{"compound": "Al4O5", "space_group": "#63", "method": "GGA-PBE", "calculated band gap [eV]": 1.2}
{"compound": "zinc blende CdTe", "method": "MACE-MPA-0+D3(BJ) (machine-learned potential)", "volume [Å³/atom]": 35, "observed": "volume 34.01 Å³/atom (diffraction)"}
{"compound": "WReS4", "space_group": "P-6m2", "method": "rev-vdW-DF2", "density [g/cm³]": 7.731, "mean distance to the nearest neighbour [Å]": 2.411, "lattice constant a [Å]": 3.182, "lattice constant c [Å]": 12.21, "mean distance from the W site to its 6 nearest neighbours [Å]": 2.420}
{"compound": "Na2Li2TeSe3", "space_group": "P3m1", "system": "at 1 GPa", "method": "GGA-PBE", "change in volume [%]": -3.710}
{"compound": "NbZr5N6", "space_group": "#12", "method": "DFT-LDA", "energy of formation [eV/atom]": -2.3}
{"compound": "LiNa2SbI6", "space_group": "#83", "method": "GGA-PBE", "remark": "without LO-TO splitting", "top optical phonon [cm-1]": 158}
{"compound": "NbSe2", "system": "nanosheet", "method": "GFN1-xTB (tight binding)", "lowest optical phonon at the zone centre (negative if imaginary) [cm⁻¹]": 110.9}
{"compound": "ordered AlP0.5As0.5", "space_group": "#115", "system": "P-4m2 chemical order, 67% hetero-pairs", "method": "HSE06@PBE", "calculated band gap [eV]": 1.9}
{"compound": "PbTiO3", "space_group": "#38", "system": "(001)-plane biaxial strain: +2%", "method": "GGA-PBE", "volume [Å³/atom]": 13, "observed": "unstrained PbTiO3 (P4mm): volume 12.63 Å³/atom (diffraction)"}
{"compound": "zinc blende GeC", "space_group": "#216", "system": "biaxially strained by -2.25% in the (110) plane, cell otherwise fixed", "method": "DFT-LDA", "mean electron mass [m_e]": 0.32}
{"compound": "KInS2", "space_group": "R-3m", "system": "on the lattice of KLuS2", "method": "PBE0@PBE", "calculated band gap [eV]": 3.2}
{"compound": "ZrMoSTe3", "space_group": "#156", "method": "rev-vdW-DF2", "volume [Å³/atom]": 26}
{"compound": "Fe2Co3Ag3", "space_group": "P4mm", "method": "GGA-PBEsol", "net moment [μB/atom]": 1.4}
{"compound": "SrPbH4", "space_group": "#129", "method": "PET-MAD-S 1.6+D3(BJ) (machine-learned potential)", "lowest optical phonon at the zone centre (negative if imaginary) [cm⁻¹]": -282.5}
{"compound": "K2ZrMoO6", "space_group": "#123", "system": "6 GPa", "method": "GGA-PBE", "volume [Å³/atom]": 13}
{"compound": "MnPtNi6", "space_group": "#123", "system": "using the MnCoNi6 cell parameters", "method": "DFT-LDA", "density of states within about 0.2 eV of the Fermi level [states/eV per atom]": 1.704, "spin polarisation near the Fermi level [%]": -0.19, "largest spin moment on one atom [μB]": 2.365}
{"compound": "Li4NCl", "space_group": "R-3m", "system": "-3% biaxial strain in the (0001) plane", "method": "DFT-LDA", "remark": "doubtful", "hole mass (harmonic mean over directions) [m_e]": 0.991}
{"compound": "ordered ZnSe0.5Te0.5", "space_group": "#156", "system": "-2.4% strain applied along the [0001] axis", "method": "PBE+D3(BJ)", "hole mass (harmonic mean over directions) [m_e]": 0.281}
{"compound": "Ga2AlSb3", "space_group": "#12", "system": "(001)-plane biaxial strain: +2%", "method": "PET-OMat-S (machine-learned potential)", "volume [Å³/atom]": 24}
{"compound": "SbVSe4", "space_group": "#187", "system": "FM ordering", "method": "PBE+D3(BJ)", "density of states within about 0.4 eV of the Fermi level [states/eV per atom]": 0.508, "spin polarisation near the Fermi level [%]": -10.57, "largest spin moment on one atom [μB]": 0.943}
{"compound": "WMo3Te8", "space_group": "Pmm2", "system": "+2% biaxial strain in the (010) plane", "method": "PBE0@PBE", "calculated band gap [eV]": 1.7}
{"compound": "Fe2PtPd", "space_group": "#139", "method": "GGA-PBE", "density of states within about 0.4 eV of the Fermi level [states/eV per atom]": 0.767, "spin polarisation near the Fermi level [%]": -52.31, "largest spin moment on one atom [μB]": 2.968, "energy relative to the Pmmm order [meV/atom]": 0.754}
{"compound": "LuYTa2O8", "space_group": "C2", "method": "PBE0+D3(BJ)", "calculated band gap [eV]": 6.4}
{"compound": "PbHgZn2Te4", "space_group": "Cm", "system": "on the lattice of CdHgZn2Te4", "method": "GGA-PBE", "mean distance to the nearest neighbour [Å]": 2.702, "mean distance from the Pb site to its 4 nearest neighbours [Å]": 3.026}
{"compound": "α-GeTe", "space_group": "R3m", "method": "GGA-PBEsol", "lowest optical phonon at the zone centre (negative if imaginary) [cm⁻¹]": 74.04}
{"compound": "ordered In0.5Ga0.5YN2", "space_group": "#6", "method": "GGA-PBEsol", "remark": "doubtful", "hole mass (harmonic mean over directions) [m_e]": 1.994}
{"compound": "Mn5CdSe", "space_group": "#123", "system": "(001)-plane biaxial strain: +0.8%", "method": "PET-OMat-S (machine-learned potential)", "volume [Å³/atom]": 16}
{"compound": "NbWS3Te", "space_group": "#156", "method": "r²SCAN+rVV10", "density of states within about 0.2 eV of the Fermi level [states/eV per atom]": 0.467}
{"compound": "Co2Cu3", "space_group": "R-3m", "system": "-3% biaxial strain in the (0001) plane", "method": "MACE-MPA-0 (machine-learned potential)", "energy relative to the unstrained cell [meV/atom]": 27.77, "mean in-plane stress, positive in tension [GPa]": -14.05}
{"compound": "ordered ZnS0.5Se0.5", "space_group": "#156", "system": "(0001)-plane biaxial strain: -1.6%", "method": "r²SCAN", "hole mass (harmonic mean over directions) [m_e]": 0.398, "energy relative to the unstrained cell [meV/atom]": 5.450, "mean in-plane stress, positive in tension [GPa]": -2.487}
{"compound": "MnSnCl6", "space_group": "#146", "system": "(0001)-plane biaxial strain: +3%", "method": "DFT-LDA", "net moment [μB/atom]": 0.6}
{"compound": "MgNb2O6", "space_group": "#13", "method": "GGA-PBEsol", "volume [Å³/atom]": 12, "observed": "MgNb2O6 (Pbcn): volume 11.31 Å³/atom (diffraction)"}